CaLaPdZn (space group No. 216) by MACE-MPA-0 (machine-learned potential) (remark: without LO-TO splitting) -> highest zone-center phonon frequency 147 cm⁻¹
BeSe (space group No. 129), [100] axis strained uniaxially by +1% by HSE06+D3 (remark: without LO-TO splitting) -> highest zone-center phonon frequency 629 cm⁻¹ [observed: BeSe (F-43m): highest zone-centre phonon 501 cm⁻¹ (film, Raman scattering)]
MnNiCu2 (space group I4/mmm), on the lattice of MnPtCu2 by HSE06 hybrid DFT (remark: without LO-TO splitting) -> highest zone-center phonon frequency 216 cm⁻¹
MgGa4P4S (space group No. 160) by DFT (PBEsol) (remark: without LO-TO splitting) -> highest zone-center phonon frequency 404 cm⁻¹
FeIn2Si (space group P63/mmc) by HSE06 hybrid DFT (remark: doubtful: it relaxed to a cell whose proportions differ from the given one's by over 8%; without LO-TO splitting) -> highest zone-center phonon frequency 303 cm⁻¹
Cs2HgClBr3 (space group No. 71) by r2SCAN meta-GGA (remark: without LO-TO splitting) -> highest zone-center phonon frequency 178 cm⁻¹
V5Pt (space group Cmmm) by r2SCAN meta-GGA (remark: without LO-TO splitting) -> highest zone-center phonon frequency 331 cm⁻¹
Pb2CdS3 (space group No. 71), biaxially strained by +4.5% in the (001) plane by DFT (PBEsol) (remark: without LO-TO splitting) -> highest zone-center phonon frequency 226 cm⁻¹